r²SCAN+SOC gives cubic tantalum (Ta) in Im3̄m (-1% biaxial strain parallel to (111)) a volume per atom of 17.9 Å^3/atom. As measured, unstrained Ta (Im-3m) has a volume of 18.01 Å³/atom (diffraction).
DFT (r2SCAN) predicts that tetragonal magnesium orthogermanate (Mg₂GeO₄) in I4̄2m has a volume per atom of 13.3 Å^3/atom. When Mg2GeO4 (Fd-3m) is measured, the volume is 10.01 Å³/atom (diffraction).
DFT (LDA) gives rhombohedral Hg₃ZnSTe₃ in R3m a volume per atom of 29.7 Å^3/atom.
HISS+SOC predicts that rhombohedral BaSrTe₂O₈ in R3̄ has a volume per atom of 17.1 Å^3/atom.
GFN1-xTB (tight binding) gives alpha-gallium oxide (uniaxially strained by +3% along [11̄00]) a volume per atom of 10.5 Å^3/atom. Experimentally, unstrained Ga2O3 (C2/m) has a volume of 10.44 Å³/atom (273 K, diffraction).
MS-PBEl predicts that trigonal CaIrRhO₆ in P312 has a volume per atom of 13.2 Å^3/atom.
optB88-vdW gives tetragonal BaZn₃In in I4mm a volume per atom of 23.9 Å^3/atom.
r²SCAN+rVV10 gives tetragonal SrCa₂Ga in P4/mmm a volume per atom of 35.5 Å^3/atom.
MACE-MPA-0 (machine-learned potential) predicts that cubic lithium thioantimonate (Li₃SbS₄) in P4̄3m (+0.5% biaxial strain parallel to (001)) has a volume per atom of 22.5 Å^3/atom.
PET-OMAD-S (machine-learned potential) predicts that orthorhombic Pt₅Pb in Cmmm has a volume per atom of 16.2 Å^3/atom.
SevenNet-l3i5 (machine-learned potential) predicts that tetragonal FeCo₂Rh in I4̄m2 (4 GPa) has a volume per atom of 11.3 Å^3/atom.
r²SCAN+D3(BJ)-ATM predicts that Cu2PS4 in I-42m has a volume per atom of 18.9 Å^3/atom.
WC predicts that BeCd3Te3S in Cm has a volume per atom of 28.0 Å^3/atom.
DFT (r2SCAN) predicts that PtAgCuAl in P42/mmc has a volume per atom of 14.4 Å^3/atom.
DFT (r2SCAN) gives trigonal MgCd₇SSe₇ in P3m1 (-0.5% biaxial strain parallel to (0001)) a volume per atom of 27.9 Å^3/atom.
DFT (PBEsol) predicts that tetragonal CuAgIn₂S₄ in I4̄ has a volume per atom of 22.3 Å^3/atom.
DFT (PBEsol) predicts that tetragonal Sr₂PdH₄ in I4/mmm has a volume per atom of 14.4 Å^3/atom.
hybrid DFT (HSE06) predicts that Cd3PBrI2 in Pm has a volume per atom of 36.2 Å^3/atom.
PET-OMat-S (machine-learned potential) gives W2IrNi in Pmm2 (-1.5% uniaxial strain along [100]) a volume per atom of 14.3 Å^3/atom.
DFT (PBEsol) gives trigonal B₃P₂Sb in P3m1 (-0.5% biaxial strain parallel to (0001)) a volume per atom of 13.5 Å^3/atom.
DFT (r2SCAN) predicts that hexagonal Au₂Ag₃In in P6̄m2 has a volume per atom of 18.3 Å^3/atom.
rev-vdW-DF2 gives orthorhombic TiNb₂WN₄ in Pmm2 a volume per atom of 10.2 Å^3/atom.
SevenNet-l3i5 (machine-learned potential) gives ScIn3Te6 in R3 a volume per atom of 33.3 Å^3/atom.
DFT (r2SCAN) predicts that orthorhombic NiBiSe in Pmn2₁ has a volume per atom of 20.7 Å^3/atom.